DFT results

- HfN4NbRu2 (P3m1, No. 156): SevenNet-l3i5 (machine-learned potential) (remark: without LO-TO splitting) highest-frequency Γ mode without LO–TO splitting 553 cm⁻¹
- MgTiCuPt (I-4m2), on the lattice of MgTiIrPt: r²SCAN+SOC DOS within ~0.2 eV of EF 0.655 states/eV per atom, mean Fermi velocity ⟨vF⟩ 3.075 10⁵ m/s
- SSe3TiZr (P3m1, No. 156): rVV10 cell volume per atom 23.6 Å3/atom
- AuCNO (Cmcm, No. 63): r2SCAN mass density 6.150 g cm⁻³, mean nearest-neighbour (NN) spacing 1.405 Å, a 3.320 Å, cell length c 5.610 Å, ⟨d⟩ from the Au site to its 6 NNs 2.629 Å
- Ta6TiV (P4/mmm, No. 123): r2SCAN cell volume per atom 17.4 Å3/atom
- CCoCuY2 (P4/mmm, No. 123): PBEsol resistivity ρ at 300 K 16.3 μΩ cm
- O2SSeSnSr2 (Cm, No. 8), (100) plane strained biaxially by -1%: r2SCAN strain energy 1.580 meV atom⁻¹, direction-averaged in-plane stress σip (positive for tension) -1.240 GPa
- tantalum diselenide (P-6m2, No. 187), (0001) plane strained biaxially by -3%: LDA calculated VBM–CBM gap 0.00 eV [experiment: unstrained TaSe2 (P63/mmc): band gap 0 eV (a metal, no gap)]
- PdMn7 (Fm-3m), -3% biaxial strain in the (001) plane: LDA DOS within ~0.2 eV of EF 1.335 states/eV per atom, spin polarisation near the Fermi level 1.62 %, max. atomic spin moment ms 0.857 μB
- Bi2KMg4Sb (P4/mmm, No. 123), +0.8% [001] uniaxial strain: PET-OMAD-S (machine-learned potential) (remark: without LO-TO splitting) highest-frequency Γ mode without LO–TO splitting 257 cm⁻¹
- Lu2S (P4/nmm): r2SCAN resistivity ρ at 300 K 53.4 μΩ cm
- MnFeAl2 (P4/mmm), +2% biaxial strain in the (100) plane: r2SCAN (remark: without LO-TO splitting) highest-frequency Γ mode without LO–TO splitting 361 cm⁻¹
- C4MoTi6V (R3m, No. 160): r2SCAN resistivity ρ at 300 K 66.9 μΩ cm
- B20 GeRu (P213, No. 198), -1% [111] uniaxial strain: evGW@r²SCAN (remark: doubtful) calculated lowest direct bandgap 0.451 eV [experiment: unstrained GeRu (B20 cubic, P213): band gap 0.15 eV (ceramic, electrical resistivity)]
- AlAs3GaIn (Imm2, No. 44): r2SCAN conduction-band effective mass 0.07 m0
- Al3Ir2 (P-3m1, No. 164): HSE06 calculated VBM–CBM gap 0.00 eV
- Mg4Pd2SnGe (P-6m2): OFR2 cell volume per atom 18.5 Å3/atom
- AlNi3Zn3 (R-3m, No. 166): PBEsol incompressibility 145 GPa
- K2TeO4 (I-42m): SevenNet-0+D3(BJ) (machine-learned potential) (remark: without LO-TO splitting) highest-frequency Γ mode without LO–TO splitting 770 cm⁻¹
- AlCuInLiTe4 (I-4, No. 82), uniaxial strain ∥ [110]: +3%, transverse dimensions constant: HSE06 calculated VBM–CBM gap 1.96 eV
- Li2YAlSeS3 (Pm), on the lattice of Li2YScSeS3: G0W0+BSE RI at 589 nm (incl. excitons) 2.629
- CePPd (P63/mmc, No. 194): AM05 cell volume per atom 19.2 Å3/atom
- Sn2ZrS3Se3 (P3m1), at 2 GPa: GW (G0W0@HSE06) calculated lowest direct bandgap 1.870 eV
- BiCsTe2 (R3m, No. 160): PBEsol (remark: doubtful) directional harmonic mean hole mass ⟨1/mh*⟩⁻¹ 1.555 m0